CoIn2 (Fm-3m) was studied in GGA-PBEsol, where its mean atomic volume equals 19.0 Å³/atom. Experiment gives CoIn2 (Fddd) a volume of 18.46 Å³/atom (diffraction). Within r²SCAN, CaFe4Al8 (I4/mmm) is found to have a mean atomic volume of 14.8 Å³/atom. Within r²SCAN, NbMn6Ge6 (P6/mmm) is found to have a mean atomic volume of 13.9 Å³/atom. Within r²SCAN, Li2CaSiS4 (I-42m) is found to have a mean atomic volume of 19.3 Å³/atom. Within r²SCAN, Mn2CuB2 (Cmmm) is found to have a mean atomic volume of 9.6 Å³/atom. FeNiSi (Pnma) was studied in r²SCAN, where its mean atomic volume equals 11.4 Å³/atom. YNb2O5N (Pnma) was studied in r²SCAN, where its mean atomic volume equals 12.2 Å³/atom. Within r²SCAN, strontium orthosilicate (P-3m1) is found to have a mean atomic volume of 16.4 Å³/atom. Within r²SCAN, Cr2B3 (Cmcm) is found to have a mean atomic volume of 8.1 Å³/atom. In the lab, it shows a volume of 8.10 Å³/atom (diffraction). silicon phosphide (P6_3/mmc) was studied in r²SCAN, where its mean atomic volume equals 21.5 Å³/atom. In experiments on SiP (Cmc21), the volume is 20.64 Å³/atom (293 K, diffraction). Within r²SCAN, HfZr3O8 (I-42m) is found to have a mean atomic volume of 11.2 Å³/atom. Within r²SCAN, Ti6Ga2N (P4/mmm) is found to have a mean atomic volume of 14.8 Å³/atom.